DFT results

Measurements on Sr2SnS3F2 (Pnma) find a volume of 20.79 Å³/atom (diffraction). Within r2SCAN+D4, Sr2SnS3F2 (No. 62) is found to have an atomic volume of 20.8 Å^3/atom.